cubic K8PdI6 (space group Fm-3m) by HSE -> calculated smallest direct band-gap energy Eg,dir 2.09 eV, calculated Eg^SOC 1.75 eV
Bi14SnTcAs8S12 (space group P3m1) by r2SCAN+rVV10 -> maximum local moment m_max 2.01 Bohr magnetons, saturation magnetisation μ_0M_s 0.00 T, min(E_non-FM) − EFM -27 meV per magnetic atom
orthorhombic Sn2Nb2O7 (space group Iba2) by r²SCAN -> calculated energy band gap 1.6 eV [expt.: Sn2Nb2O7 (pyrochlore, cubic, Fd-3m): band gap 2.22 eV (powder, UV-vis diffuse reflectance)]
trigonal Mg2Pt2Sc2O9 (space group P-3c1) by HSE -> formation enthalpy -2.2 eV per atom
(11-20)-oriented rhombohedral Y6Pt7Cu surface (space group R-3) by r²SCAN -> surface energy 1.2 J/m²
trigonal Li23Zr12N23 (space group P31m) by HSE -> calculated Eg^SOC 1.60 eV
Ni2Ge (space group Pnma), (013) surface, no spin by r²SCAN -> surface energy 1.5 J/m²
tetragonal Mn4FeCr7N12 (space group P4mm) by r²SCAN -> magnetic moment 0.0 μB per atom
RuC53 (space group F-43m) by HSE -> formation enthalpy 0.2 eV per atom
monoclinic AgCu2O4 (space group P2_1/c) by r²SCAN -> G 24 GPa, Young's modulus E 65 GPa
orthorhombic IrAsS (space group Pca2_1) by r²SCAN -> average volume per atom 16 A^3/atom
monoclinic TiGe2Si9N16 (space group Pm) by r²SCAN -> calculated energy band gap 2.4 eV
(001)-oriented tetragonal LaCoGa surface (space group P4/nmm) by r²SCAN -> surface energy 0.4 J/m²
W6TeBr3Cl7 (space group R32), (01-12) surface by r²SCAN (remark: on the first side of (01−12), next to Te and W) -> r2SCAN dissociative adsorption energy of H2 (adjacent fragments) 0.82 eV
monoclinic TlCa4GdTh3Br23 (space group Pm) by r2SCAN+rVV10 -> ρ 5.42 g/cm³, energy relative to competing phases 86 meV per atom, cohesive energy 4.09 eV per atom
hexagonal K2La3As3 (space group P6_3/mcm), non-spin-polarized by r2SCAN+rVV10 -> formation enthalpy -1.1 eV per atom